Simulation summary

Compound & Symmetry & experiment & Functional & V/N [Å3/atom] \\
\hline
CaMnTc2O6 & Pc & - & HSE06 & 11.3 \\
Mg(NH2)Br & C2221 & - & r2SCAN+rVV10 & 17.6 \\
NaFe2F6 & P-31c & - & r2SCAN+U & 13.0 \\
CsGeCl3 & P63mc & - & HSEsol & 34.6 \\
ZnMnFe2S4 & I-42m & - & r2SCAN & 19.8 \\
CsCrCl2F & P3121 & - & r2SCAN & 23.1 \\
berlinite-type GaPO4 & - & volume 12.60 Å³/atom (173 K, diffraction) & r2SCAN & 12.8 \\
TlSbSe2 & Amm2 & TlSbSe2 (Cmmm): volume 28.21 Å³/atom (diffraction) & r2SCAN+rVV10 & 28.2 \\
LiAlO2 & P63mc & LiAlO2 (P41212): volume 10.52 Å³/atom (diffraction) & r2SCAN & 8.0 \\
Rb2SnAs2 & Ibam & volume 36.15 Å³/atom (diffraction) & r2SCAN & 36.9 \\
K2CrO3 & C2/c & - & r2SCAN+U & 15.3 \\
Mn4Co8Sb3As & Pm-3m & - & r2SCAN & 12.9 \\
Pt5Cu4As & P-1 & - & r2SCAN & 14.1 \\
HfTaB4 & P6/mmm & - & PBE & 9.6 \\
EuAu4Cd2 & I4/mmm & - & r2SCAN & 20.7 \\
Li2BeH(NH2)3 & P1 & - & HSE06 & 8.7 \\
Fe4Co3Ir & Im-3m & - & r2SCAN & 12.2 \\
AcO(NO3) & Pmmn & - & r2SCANh & 13.9 \\
CaMn2(OH)8 & I41/a & - & r2SCAN+U+rVV10 & 8.1 \\
LiVO(AsO4) & Cmme & LiVO(AsO4) (Pnma): volume 11.39 Å³/atom (diffraction) & r2SCAN+U & 11.8 \\
Sr3Ir2O9 & Cm & - & r2SCAN & 12.7 \\
Tl3CoF6 & C2/m & - & r2SCAN+U & 18.0 \\
Gd2Pd3Pt3 & Im-3m & - & r2SCAN & 17.5 \\
wurtzstannite Cu2ZnSiSe4 & - & - & HSEsol & 20.8 \\